ordered CdSe₀.₇₅Te₀.₂₅ (P3m1, no. 156), neutral Te monovacancy (VTe), 32-atom simulation cell by HSE06@PBE -> calculated widest gap near the Fermi level 1.171 eV, calculated gap between filled and empty levels 1.171 eV
Sn₂SiGeO₈ (Pm, no. 6) by DFT-PBE -> hole mass (harmonic mean over directions) 1.611 m_e, shear modulus (Hill average) 105.3 GPa, Young's modulus (Hill average) 268.5 GPa, highest zone-centre vibration of the computed cell 805.6 cm⁻¹, energy of mixing from SnSiO4 and SnGeO4 in the Pmn21 structure 3.202 meV/atom
As3P (R-3m), (10-11) surface, 5.4 Å film by HSEsol -> calculated smallest direct gap 0.503 eV
ScAlCTe (R3m), neutral Al vacancy, 28-atom cell by DFT-PBE (remark: doubtful: the moment doesn't fit the electron count, so bands are partly filled on this k-mesh) -> net spin moment of the cell 1.421 μB, largest spin moment on one atom 0.379 μB
YCd₄SbO₄ (P4/mmm, no. 123) by hybrid DFT (HSE06) -> calculated band gap 0.6 eV
orthorhombic PtSi by PET-OMat-S (machine-learned potential) -> volume 15 Å³ per atom [lab value: volume 14.95 Å³/atom (diffraction)]
SnGeS₂Se₂ (Pm, no. 6) by r2SCAN+D3(BJ) -> lattice constant a 6.031 Å, lattice constant b 3.623 Å, lattice constant c 6.291 Å, density 4.993 g/cm³, mean distance to the nearest neighbour 2.513 Å, β of the conventional cell 90.16 °
CaPbMo₂O₈ (I-4, no. 82), neutral Cu interstitial (Cuᵢ), 24-atom supercell, referenced to the pure elements by r2SCAN+rVV10 (remark: doubtful: it includes the strain energy of another functional's geometry) -> formation energy 3.0 eV
Sn4Pt4S8Te3Se5 (Cm) by PET-MAD-S 1.6 (machine-learned potential) (remark: doubtful: it includes the strain energy of another functional's geometry) -> energy of mixing from SnPtS2Se2 and SnPtS2Te2 in the P3m1 structure 16.43 meV/atom
t-Te, neutral C interstitial (Cᵢ), 27-atom supercell, referenced to the pure elements by r2SCAN+rVV10 (remark: doubtful: it includes the strain energy of another functional's geometry) -> formation energy 4.1 eV
ordered WS₀.₇₅Te₁.₂₅ (P3m1, no. 156) by DFT (LDA) -> calculated gap between filled and empty levels 0.114 eV
Mo₃S₄Se₂ (Cm, no. 8), free-standing 2D crystal, 2 ML by PET-MAD-S 1.6+D3(BJ) (machine-learned potential) -> cleavage energy 0.5 J/m²